Task: estimate the PET-OMat-S (machine-learned potential) result for RuCo3Si8 (space group R-3m) (+2.4% uniaxial strain along [1-100]).
Answer: cell volume per atom 13.5 Å^3/atom

Q: What does PET-MAD-S 1.6 (machine-learned potential) give for InGaN2 (space group P3m1)?
A: The cell volume per atom is 13.4 Å^3/atom.

Task: estimate the PBE+D3 result for Cd3MgTe4 (space group P3m1) (+3% uniaxial deformation along [11-20]).
Answer: cell volume per atom 34.3 Å^3/atom

Q: What does MACE-MPA-0 (machine-learned potential) give for LaRbSi2O6 (space group P4/mmm)?
A: The cell volume per atom is 10.5 Å^3/atom.

Task: estimate the PBE result for CoCrGe2 (space group P21) (-3% uniaxial strain along [001]).
Answer: cell volume per atom 12.9 Å^3/atom

Task: estimate the EAM (force field) result for AlAgTa6 (space group Pm-3) (biaxial ε_∥ = -0.75%, (001) plane).
Answer: cell volume per atom 18.5 Å^3/atom

Q: What does PBEsol give for tungsten trisulphide (WS3) (space group Pm-3m) (biaxial ε_∥ = +2.4%, (111) plane)?
A: The cell volume per atom is 25.4 Å^3/atom.

Task: estimate the PBE result for PbSnGe2 (space group P-4m2).
Answer: cell volume per atom 31.7 Å^3/atom

Q: What does r2SCAN give for hcp cadmium metal?
A: The cell volume per atom is 22.4 Å^3/atom.
Experimentally, Cd (P63/mmc) has a volume of 21.59 Å³/atom (diffraction).

Q: What does r²SCAN+rVV10 give for sodium octafluoroprotactinate(V) (Na3PaF8) (space group I4/mmm)?
A: The cell volume per atom is 13.0 Å^3/atom.
As measured, it has a volume of 13.38 Å³/atom (100 K, diffraction).

Task: estimate the PBE result for Al4PAs3 (space group Pmm2).
Answer: cell volume per atom 22.9 Å^3/atom

Q: What does r2SCAN give for HfTi2CN2 (space group P3m1)?
A: The cell volume per atom is 10.5 Å^3/atom.

Q: What does PBEsol give for yttrium borate (YBO3) (space group Pnma) (3 GPa)?
A: The cell volume per atom is 10.3 Å^3/atom.
Measurements on YBO3 (Cmcm) at ambient pressure find a volume of 10.89 Å³/atom (diffraction).

Q: What does PBE give for CdC6 (space group P6/mmm) (3 GPa)?
A: The cell volume per atom is 14.3 Å^3/atom.

Task: estimate the MACE-MPA-0 (machine-learned potential) result for AlCr2SbSe6 (space group R3).
Answer: cell volume per atom 24.2 Å^3/atom

Task: estimate the SevenNet-0 (machine-learned potential) result for W3GeSi5 (space group Fmm2).
Answer: cell volume per atom 14.0 Å^3/atom

Q: What does PBE give for Sn8CuAu (space group C222) (biaxial ε_∥ = -3.6%, (100) plane)?
A: The cell volume per atom is 24.4 Å^3/atom.

Q: What does PBEsol give for SnCuAg2 (space group Pmm2)?
A: The cell volume per atom is 16.8 Å^3/atom.

Task: estimate the PBE result for cubic strontium hafnate.
Answer: cell volume per atom 14.2 Å^3/atom

Task: estimate the PBEsol result for In2GaSb3 (space group Imm2).
Answer: cell volume per atom 32.5 Å^3/atom

Q: What does PBEsol+SOC give for rock-salt lanthanum nitride (biaxial ε_∥ = +2%, (001) plane)?
A: The cell volume per atom is 18.5 Å^3/atom.
As measured, unstrained LaN (Fm-3m) has a volume of 18.62 Å³/atom (diffraction).

Task: estimate the rev-vdW-DF2 result for GaBNAs (space group P3m1) (0.5 GPa).
Answer: cell volume per atom 14.0 Å^3/atom

Q: What does PBE give for ZrNbPb2O6 (space group P4/mmm)?
A: The cell volume per atom is 14.2 Å^3/atom.

Task: estimate the PET-OMat-S (machine-learned potential) result for Rh3Co7 (space group P3m1) (+2% biaxial strain in the (0001) plane).
Answer: cell volume per atom 12.3 Å^3/atom